PET-OMAD-S (machine-learned potential) predicts that AuCu2Cl3 [P3m1] has a formation energy of -0.21 eV per atom.

rev-vdW-DF2 gives the tungsten molybdenum telluride WMoTe₄ [Cm] a formation energy of -0.12 eV per atom.

PBEsol predicts that the lutetium indium gallium oxide LuInGa₂O₆ [P-3m1] has a formation energy of -2.36 eV per atom.

PBEsol predicts that trigonal Mg₃Sb₂ has a formation energy of -0.37 eV per atom. In the lab, it shows a formation enthalpy of -68.1 kcal/mol, or -0.591 eV/atom.

PBE predicts that In2GaP2As [P3m1] has a formation energy of -0.29 eV per atom.

PBE gives the barium platinum antimonide BaPtSb [P-6m2] a formation energy of -0.89 eV per atom.

PBEsol gives KYTi2O6 [Amm2] (remark: doubtful: it includes the strain energy of another functional's geometry) a formation energy of -3.07 eV per atom.

PET-OMat-S (machine-learned potential) predicts that the Ti-Zn compound Ti₃Zn₅ [P4/mmm] has a formation energy of -0.19 eV per atom.

rSCAN gives the tin lead telluride Sn₃PbTe₄ [Pm-3m] a formation energy of -0.32 eV per atom.

PBE+D3(BJ) predicts that BiTe [P-3m1] has a formation energy of -0.20 eV per atom. Experiment gives BiTe (P-3m1) a formation enthalpy of -34 kJ/mol (298 K, EMF of concentration cells).

PET-MAD-S 1.6 (machine-learned potential) gives Ba₂Hf₂P₃Cl₃ [P-6m2] a formation energy of -1.61 eV per atom.

PET-OMAD-S (machine-learned potential) gives the titanium vanadium nitride TiVN₂ [R-3m] a formation energy of -1.57 eV per atom.

PBE predicts that TiSiC2 [P63mc] has a formation energy of -0.10 eV per atom.

PBEsol gives the rhenium nickel phosphide ReNiP [F-43m] a formation energy of 0.53 eV per atom.

SevenNet-l3i5 (machine-learned potential) gives NiAs-type NiS a formation energy of -0.28 eV per atom. In the lab, NiS (P63/mmc) shows a formation enthalpy of -92.8 kJ/mol (NiAs type, 298 K).

PBEsol predicts that InAgB₂C₂ [P-3m1] has a formation energy of 0.38 eV per atom.

PET-MAD-S 1.6 (machine-learned potential) predicts that the W-Ru compound W₂Ru₃ [I4/mmm] has a formation energy of 0.21 eV per atom.

SCAN predicts that Pb₄SiGe₃ [Pm] (remark: doubtful: it includes the strain energy of another functional's geometry) has a formation energy of 0.26 eV per atom.

PBEsol gives K2TaNbO6 [Amm2] a formation energy of -2.70 eV per atom.

SevenNet-l3i5 (machine-learned potential) gives Sn₂Re₂S₇Se [Pm] (remark: doubtful: it includes the strain energy of another functional's geometry) a formation energy of -0.11 eV per atom.

r2SCAN+D3(BJ) predicts that Pt4S3Se5 [P3m1] (P3m1 order with 38% unlike pairs) has a formation energy of -0.45 eV per atom.

PBEsol gives the Fe-Co-Pt compound FeCo₂Pt [Pmmm] a formation energy of -0.03 eV per atom.

optB88-vdW gives ScInSi2O7 [C2] (remark: doubtful: it includes the strain energy of another functional's geometry) a formation energy of -2.96 eV per atom.

PBE predicts that the titanium cobalt nickel germanide Ti₉Co₄NiGe₈ [Immm] has a formation energy of -0.56 eV per atom.